First-principles data

Task: estimate the PET-MAD-S 1.6 (machine-learned potential) result for Pb2Al2Ba3 (Immm, No. 71).
Answer: cell volume per atom 36.9 Å3/atom

Q: What does PBE give for Al10MoW (P312, No. 149)?
A: The cell volume per atom is 15.5 Å3/atom.

Task: estimate the MACE-MPA-0 (machine-learned potential) result for GaCuO2 (P4/mmm, No. 123).
Answer: cell volume per atom 10.5 Å3/atom
Experimentally, GaCuO2 (R-3m) has a volume of 11.32 Å³/atom (diffraction).

Task: estimate the SevenNet-l3i5 (machine-learned potential) result for SnZrSr2O6 (Fm-3m, No. 225).
Answer: cell volume per atom 14.3 Å3/atom

Task: estimate the MACE-MPA-0 (machine-learned potential) result for rocksalt ZrN.
Answer: cell volume per atom 12.2 Å3/atom
Measurements on it find a volume of 11.99 Å³/atom (diffraction).

Q: What does PET-OMat-S (machine-learned potential) give for TiAs (P6_3/mmc, No. 194) (initial space group P63/mmc)?
A: The cell volume per atom is 17.5 Å3/atom.

Q: What does PBE+U give for CrGaO3 (R3c, No. 161)?
A: The cell volume per atom is 10.2 Å3/atom.

Q: What does PBE give for fluorite TiO2 (Fm-3m, No. 225)?
A: The cell volume per atom is 9.4 Å3/atom.
Measurements on TiO2 (P42/mnm) find a volume of 10.40 Å³/atom (diffraction).

Q: What does PBEsol give for Y2Co2O3S3 (P-4m2)?
A: The cell volume per atom is 14.5 Å3/atom.

Q: What does optB88-vdW give for Ti (Im-3m, No. 229) (at p = 2 GPa)?
A: The cell volume per atom is 16.6 Å3/atom.
Experimentally, Ti (Im-3m) at ambient pressure has a volume of 17.68 Å³/atom (298 K, diffraction).

Task: estimate the MACE-MPA-0 (machine-learned potential) result for Ga3InO6 (Cm, No. 8).
Answer: cell volume per atom 11.9 Å3/atom

Task: estimate the PBEsol result for CuAu-ordered Ga2AsSb.
Answer: cell volume per atom 25.6 Å3/atom

Task: estimate the rigid-ion Morse (force field) result for TiZrBa2O6 (P4/mmm, No. 123) (-2% (110) biaxial strain).
Answer: cell volume per atom 13.5 Å3/atom

Task: estimate the EAM (force field) result for CoMo2 (Fm-3m, No. 225) (at p = 6 GPa).
Answer: cell volume per atom 16.5 Å3/atom

Task: estimate the PBE result for Sn2Ga3Fe5 (Cmcm, No. 63).
Answer: cell volume per atom 15.2 Å3/atom

Q: What does PBE give for GaAlIn3N2P3 (Cm, No. 8)?
A: The cell volume per atom is 19.4 Å3/atom.

Q: What does PBEsol give for Co2Mo2TiSi3 (Cmcm, No. 63) (at p = 4 GPa)?
A: The cell volume per atom is 12.6 Å3/atom.

Q: What does PBEsol give for La2PdNiGa4 (Amm2)?
A: The cell volume per atom is 19.9 Å3/atom.

Q: What does r²SCAN+D4 give for zinc-blende GaP (F-43m) (-2% biaxial strain in the (001) plane)?
A: The cell volume per atom is 19.6 Å3/atom.
Experiment gives unstrained GaP (F-43m) a volume of 20.24 Å³/atom (diffraction).

Task: estimate the PBE+D3(BJ) result for TiSiS2 (Pmm2) (+0.5% uniaxial strain along [100]).
Answer: cell volume per atom 16.5 Å3/atom

Task: estimate the PET-OMAD-S+D3(BJ) (machine-learned potential) result for chalcopyrite SnBeAs2 (+1% uniaxial strain parallel to [110]).
Answer: cell volume per atom 21.3 Å3/atom

Task: estimate the PBEsol result for CoCd2MgO4 (R3m, No. 160) (remark: not the ground state).
Answer: cell volume per atom 13.7 Å3/atom

Q: What does PET-OMat-S (machine-learned potential) give for NiCo2Fe3 (Cmmm, No. 65) (-3% uniaxial strain parallel to [100])?
A: The cell volume per atom is 11.4 Å3/atom.

Q: What does PBEsol give for WSe3 (P6/mmm) (at 8 GPa)?
A: The cell volume per atom is 28.5 Å3/atom.